## BiNbO4 in P2/c
HSE06 results
volume: 13.2 Å³/atom
experiment: BiNbO4 (P-1): volume 13.55 Å³/atom (diffraction)